Simulation summary

Hf20Ag3AuSn12 [P-31m] / DFT (r2SCAN) / volume per atom 21.0 Å^3/atom
L21 CuAuZn2 / DFT-PBEsol / volume per atom 13.9 Å^3/atom; vs experiment: volume 14.26 Å³/atom (diffraction)
SbSeS5 [P1] / r2SCAN+rVV10 / volume per atom 28.3 Å^3/atom
PdZn15Sn16Sb32 [P-4] / HSEsol / volume per atom 30.8 Å^3/atom
CaGa2Se4 [Fddd] / hybrid DFT (HSE06) / volume per atom 25.6 Å^3/atom; vs experiment: volume 25.00 Å³/atom (diffraction)
Ni8Pt [I4/mmm] / DFT (r2SCAN) / volume per atom 11.1 Å^3/atom
Sr2Zn3O5 [Immm] / HSEsol / volume per atom 12.6 Å^3/atom
Sr7Cu8SnO16 [C2] / r2SCAN+U / volume per atom 13.1 Å^3/atom
AuPS [Pnma] / DFT (r2SCAN) / volume per atom 20.2 Å^3/atom
YSe2 [Immm] / r2SCAN+rVV10 / volume per atom 25.4 Å^3/atom
LuMgGaS4 [Imma] / DFT (r2SCAN) / volume per atom 21.6 Å^3/atom
Ba5Nb4O15 [P-3m1] / DFT (r2SCAN) / volume per atom 14.4 Å^3/atom; vs experiment: volume 14.28 Å³/atom (298 K, diffraction)
Ca2LaTaO6 [Pc] / DFT (r2SCAN) / volume per atom 13.6 Å^3/atom